DFT results

MS2 run on BaV2O6·H2O (P212121, No. 19) finished: lattice constant a = 7.378 Å, lattice constant b = 8.984 Å, unit-cell edge length c = 9.928 Å
HSE06+D3 run on Hg3AsS4Cl (P63mc, No. 186) finished: lattice constant a = 7.440 Å, unit-cell edge length c = 8.760 Å [measured: a = 7.451, c = 9.003 Å (hexagonal)]
HSE06+D3 run on α-GeSe (remark: D3 may have made this false) finished: lattice constant a = 10.845 Å, lattice constant b = 3.803 Å, unit-cell edge length c = 4.505 Å [measured: a = 10.842, b = 3.839, c = 4.395 Å (295 K, powder XRD, on the paper's own axes)]
rev-vdW-DF2 run on Lu (P63/mmc, No. 194) finished: magnetic moment per atom = 0.00 Bohr magnetons per atom
PBEsol, Reuss's bound at 300 K, on the crystal relaxed again in that run on brownmillerite-type Ca2Fe2O5 finished: K0 = 119 GPa
revPBE+D3 run on wurtzite CdS (P63mc, No. 186) (remark: of the electrons alone, at long wavelengths) finished: refr. index = 2.41, birefringence = 0.0196 [measured: refractive index = 2.5 (visible spectrum), size of the birefringence = 0.023 (cadmium yellow pigment)]
optB88-vdW run on ThRh3 (Pm-3m, No. 221) finished: magnetic moment per atom = 0.00 Bohr magnetons per atom
vdW-DF2 run on BiTaO4 (Pnna) finished: ΔEf = -2.52 eV/atom
r²SCAN run on ZnAl2O4 spinel (Fd-3m), on the r2SCAN+D4 structure (remark: of the electrons alone, at long wavelengths) finished: refr. index = 1.79, birefringence = 0.000 [measured: refractive index = 1.805 (spinel, at 589 nm, artificial)]
r2SCAN+rVV10 run on uvarovite (Ca3Cr2Si3O12) finished: K0 = 166 GPa [measured: bulk modulus = 162 GPa (uvarovite, powder, isothermal, static compression)]
r2SCAN+rVV10, under hydrostatic pressure run on FeOCl (Pmmn, No. 59) finished: K0 = 31 GPa [measured: bulk modulus = 45 GPa (FeOCl type, 6 K, XRD equation of state)]
r²SCAN run on matlockite-type LaOCl finished: ΔEf = -3.52 eV/atom [measured: formation enthalpy = -1028 kJ/mol (powder, 298 K, oxide melt drop solution calorimetry)]
PBE run on spinel CdIn2O4 (Fd-3m) finished: calculated smallest direct gap = 0.98 eV
rVV10 run on EuPd2Si2 (I4/mmm, No. 139) finished: Eu spin moment = 6.63 Bohr magnetons
HSEsol run on Re2O7 (P212121, No. 19) finished: atomic volume = 14.9 Å³ per atom [measured: volume = 14.38 Å³/atom (diffraction)]
RPBE run on demicheleite-(Cl) (BiSCl) (remark: it relaxed far from the starting structure) finished: atomic volume = 38.1 Å³ per atom [measured: volume = 25.33 Å³/atom (diffraction)]
RPA run on Na2O2 (P-62m, No. 189), at the r2SCAN geometry finished: cohesive energy per atom = 3.04 eV/atom
revPBE run on Na2In2GeS6 (Cc, No. 9) finished: ΔEf = -0.74 eV/atom
r²SCAN run on B1 SrO finished: lattice constant a = 5.160 Å [measured: a = 5.13 Å (NaCl type (B1))]
PBE run on cadmoselite (CdSe) finished: maximum Gamma-point phonon wavenumber with the LO-TO correction = 190 cm-1 [measured: zone-centre LO phonon = 211 cm⁻¹ (wurtzite, single crystal, A1)]
revTPSS run on AuCu3-type LaPd3 finished: lattice constant a = 4.158 Å [measured: a = 4.233 Å (ordered Cu3Au type)]
PBE run on Eu2ZnGe2OS6 (P-421m, No. 113) finished: atomic volume = 22.9 Å³ per atom
PBE+U run on perovskite NaMnF3 finished: atomic volume = 13.4 Å³ per atom [measured: volume = 12.76 Å³/atom (diffraction)]
AM05 run on α-BeH2 (Ibam, No. 72) finished: elastic modulus C33 = 89.5 GPa, elastic modulus C44 = 32.5 GPa, elastic modulus C66 = 24.7 GPa